Calculated properties

At the HSE06+D3(BJ) level, W$_{2}$MoS$_{4}$Te$_{2}$ (Cm) shows a calculated band gap of 1.2 eV.
At the TM level, Ti3Nb (Pmmn) shows a calculated band gap of 0.0 eV. In the lab, Ti3Nb (phase not stated) shows a band gap of 0 eV (a metal, no gap).
At the r²SCAN level, Al$_{3}$B$_{3}$N$_{5}$Sb (Cm) (at p = 2.5 GPa) shows a calculated band gap of 0.0 eV.
According to OFR2, MgY2Ag (Amm2) has a calculated band gap of 0.0 eV.
At the HSE level, Ge$_{3}$SeTe$_{2}$ (P3m1) shows a calculated band gap of 0.7 eV.
At the HLE16 level, Ag3VSe4 (P-42m) shows a calculated band gap of 0.4 eV.
At the HSE level, CsNa$_{2}$P (R-3m) (at the lattice parameters of CsNa$_{2}$As) shows a calculated band gap of 0.8 eV.
According to LDA, RbKCuP (P2$_{1}$/m) has a calculated band gap of 1.1 eV.
According to HSE, SrS (Pm-3m) (at 3 GPa) has a calculated band gap of 2.6 eV. Experimentally, SrS (Fm-3m) at ambient pressure has a band gap of 4.1 eV.
According to SCAN0, p-chloranil (C$_{6}$Cl$_{4}$O$_{2}$) (+4.5% biaxial strain in (001), no Poisson relaxation) has a calculated band gap of 3.5 eV.
According to HSE, Ni$_{3}$Sn$_{4}$ (C2/m) (+1.5% shear deformation between [001] and [010]) has a calculated band gap of 0.0 eV. Experimentally, unstrained Ni3Sn4 (C2/m) has a band gap of 0 eV (metallic, no gap).
At the HSE level, ScHfTaO6 (P-31c) (-0.75% biaxial strain in the (0001) plane) shows a calculated band gap of 5.2 eV.
According to HSE, ZrSnPtS$_{6}$ (P3m1) has a calculated band gap of 1.3 eV.
According to HSE, Sn4Ge5Si5 (R3m) (+2% biaxial strain in the (0001) plane) has a calculated band gap of 0.0 eV.
According to rVV10, Hf2VS2Se4 (P-3m1) (+1.6% uniaxial strain along [0001], other dimensions held) has a calculated band gap of 0.0 eV.
At the GFN1-xTB (tight binding) level, Nb$_{2}$SeS (Fmm2) shows a calculated band gap of 0.0 eV.
According to HSE12+SOC, Ni$_{2}$AgCuIn$_{8}$ (P422) has a calculated band gap of 0.0 eV.
At the r²SCAN level, VAl$_{2}$ (I4/mmm) (remark: not the ground state) shows a calculated band gap of 0.0 eV.
According to MN12-SX, Mg$_{3}$LiCu$_{2}$ (P4/mmm) (at the lattice parameters of Mg$_{3}$LiAg$_{2}$) has a calculated band gap of 0.0 eV.
According to BEEF-vdW, LaNi$_{5}$ (P6/mmm) (at the lattice parameters of PuNi$_{5}$) has a calculated band gap of 0.0 eV. As measured, unstrained LaNi5 (Haucke compound, P6/mmm) has a band gap of 0 eV (a metal, no gap).
According to DD-RSH-CAM, half-Heusler TiPtGe (F-43m) (+1.5% uniaxial strain along [110], other dimensions held) has a calculated band gap of 1.3 eV.
At the HSE level, RhCo$_{3}$C (Pm-3m) shows a calculated band gap of 0.0 eV.
According to GGA-PBEsol, Mn$_{2}$CuSnS$_{4}$ (I-42m) has a calculated band gap of 0.0 eV.
According to LDA, TiCoSi (F-43m) has a calculated band gap of 0.0 eV.
At the GW (G₀W₀@r²SCAN) level, In6AlP7 (R3m) shows a calculated band gap of 1.6 eV.
At the HSE level, Ti3Pd5 (P4/mmm) (at 10 GPa) shows a calculated band gap of 0.0 eV.
According to r²SCAN+rVV10, Pb4MnSe2Te3 (I4mm) (remark: not the ground state) has a calculated band gap of 0.6 eV.
According to HSE, Ni$_{2}$CuSb (P4/mmm) has a calculated band gap of 0.0 eV.
According to HSE, Bi6O8Se (R-3) (on the lattice of Bi6O8S) has a calculated band gap of 2.7 eV.
According to HSE, PbCa$_{3}$S$_{4}$ (Cmmm) has a calculated band gap of 3.1 eV.
At the r²SCAN level, In$_{2}$AsP (P4/mmm) (+1.5% shear deformation between [001] and [110]) shows a calculated band gap of 0.0 eV.
According to r²SCANh, K$_{2}$PbCd$_{2}$Te$_{4}$ (C2/m) has a calculated band gap of 1.9 eV.